* monoclinic Al4N3P (space group Cm, monoclinic), lattice parameters set to Ga4N3P values: HSE06 calculated electronic band gap 1.03 eV
* carbon dioxide-III, at 6 gigapascals: DD-RSH-CAM calculated electronic band gap 11.82 eV
* stibnite Sb2S3 (space group Pnma), +1.5% uniaxial strain along [001]: sX-LDA calculated electronic band gap 1.52 eV; vs observed: unstrained Sb2S3 (Pnma): band gap 1.78 eV (298 K, direct)
* orthorhombic IrMnRhV (space group Pmmm, orthorhombic), +4.5% (001) biaxial strain: LDA calculated electronic band gap 0.00 eV
* orthorhombic Ge3PbSi2 (space group F222, orthorhombic): HSE06 calculated electronic band gap 0.36 eV
* tetragonal CoNiSn2Sr (space group P4/nmm, tetragonal), lattice parameters set to SrNiIrSn2 values: PBEsol calculated electronic band gap 0.00 eV
* monoclinic EuMg5 (space group C2/m, monoclinic): HSE12s calculated electronic band gap 0.00 eV
* tetragonal Ta2Si (ditantalum silicide) (space group I4/mmm, tetragonal): SOGGA calculated electronic band gap 0.00 eV; vs observed: Ta2Si (I4/mcm): band gap 0 eV (metallic, no gap)
* rhombohedral Co6Ta7 (space group R-3m, rhombohedral), at 3 gigapascals: TM calculated electronic band gap 0.00 eV
* tetragonal CoTi8Zn3 (space group P4/mmm, tetragonal), shear strain of +3% between the [110] and [001] directions: PBEsol+DMFT calculated electronic band gap 0.00 eV
* rhombohedral Cd4PbTe5 (space group R-3m, rhombohedral), at 1.5 gigapascals: HSE06 calculated electronic band gap 0.00 eV
* monoclinic NbTaTe8VW (space group Cm, monoclinic), +1.5% (100) biaxial strain: HSE06 calculated electronic band gap 0.00 eV
* orthorhombic As2BGa2P (space group Imm2, orthorhombic): GW (G0W0 from r2SCAN) calculated electronic band gap 1.03 eV
* LaNiO3 (space group R-3c), +1.2% uniaxial strain along [1-100]: PBEsol+DMFT calculated electronic band gap 0.00 eV; vs observed: unstrained LaNiO3 (R-3c): band gap 0 eV (a metal, no gap)
* TiSnZrS6 (space group P-31c), on the lattice of TiSnPtS6: HSE06 calculated electronic band gap 1.19 eV
* trigonal Pb2Pt2Zn (space group P-3m1, trigonal): HISS+SOC calculated electronic band gap 0.00 eV
* triclinic Mg3O12Si2Sn2Zn (space group P1, triclinic): AM05 calculated electronic band gap 2.36 eV
* tetragonal Fe5NiPd3Pt (space group P4mm, tetragonal): PBEsol+DMFT calculated electronic band gap 0.00 eV
* orthorhombic K2S3 (dipotassium trisulfide) (space group Cmc2_1, orthorhombic), under uniaxial strain of +1.6% in the [100] direction: HSE06 calculated electronic band gap 2.25 eV
* C2H3InClN (space group P21/m), at 0.5 GPa: HSE06+D3 calculated electronic band gap 1.38 eV
* triclinic O8P2Zn3 (space group P-1, triclinic), under uniaxial strain of -0.75% in the [010] direction: PBEsol calculated electronic band gap 3.25 eV
* monoclinic PS5W (space group C2/c, monoclinic): LDA calculated electronic band gap 0.00 eV
* orthorhombic CN2V2W (space group Fmmm, orthorhombic), lattice parameters set to CrV2CN2 values: PBEsol+DMFT calculated electronic band gap 0.00 eV
* orthorhombic Ge2N2O (space group Imm2, orthorhombic): HSE06@PBE calculated electronic band gap 4.12 eV